formula, space group, case, functional, remark, result, measured
CsPbBr3, Amm2, -, WC, doubtful: it includes the strain energy of another functional's geometry, energy relative to the Pm-3m structure -9.31 meV/atom, -
rutile titanium dioxide, No. 136, "biaxial ε_∥ = -3%, (001) plane", GGA-PBEsol, -, strain normal to the (001) plane 2.268 %, -
VTaO4, P21, -, MACE-MPA-0 (machine-learned potential), -, shear modulus (Hill average) 80.86 GPa; Young's modulus (Hill average) 212.2 GPa; Poisson's ratio (Hill average) 0.312; longitudinal speed of sound in a polycrystal 6.222 km/s; transverse speed of sound in a polycrystal 3.251 km/s; elastic Debye temperature 491.3 K, -
Fe-Pt compound FePt₃, No. 123, "biaxial ε_∥ = +1.5%, (001) plane", GGA-PBE, -, calculated band gap 0.00 eV, -
InAl₂PAs₂, No. 119, at 2 GPa, GGA-PBEsol, -, volume 23.0 Å³ per atom, -
tungsten disulfide, No. 194, +3% [112̄0]/[0001] shear strain, GFN1-xTB (tight binding), doubtful, mean electron effective mass 0.86 electron masses, -
LiPbTiH₆ (lithium lead titanium hydride), No. 216, "biaxial ε_∥ = -2%, (001) plane", PET-OMat-S (machine-learned potential), -, volume 11.4 Å³ per atom, -
HfWSn2O8, Pmmm, -, MACE-MPA-0 (machine-learned potential), -, volume 12.7 Å³ per atom, -
wurtzite silicon carbide, -, wurtzite starting geometry, RPBE, -, volume 10.7 Å³ per atom, volume 10.34 Å³/atom (diffraction)
TaZrCN, No. 160, same cell size and shape as TaNbCN, GGA-PBEsol, -, "density of states within about 0.2 eV of the Fermi level 0.279 states/eV per atom; mean Fermi velocity 8.121 10⁵ m/s; Drude plasma energy (mean over directions) 7.096 eV; Drude plasma energy (in the basal plane) 7.594 eV; Drude plasma energy (along c) 5.976 eV; resistivity times mean free path, ρλ (mean over directions) 8.870 10⁻¹⁶ Ω m²", -
Ta₃Nb₃C₄N₂, No. 6, "+4.5% uniaxial deformation along [001], cell otherwise fixed", GGA-PBE, -, "density of states within about 0.4 eV of the Fermi level 0.486 states/eV per atom; energy relative to the unstrained cell 26.88 meV/atom; uniaxial stress, positive in tension 15.53 GPa", -
Sc₂Ga₂AlN₅ (scandium gallium aluminum nitride), No. 119, -, HSEsol, -, calculated smallest direct gap 3.409 eV, -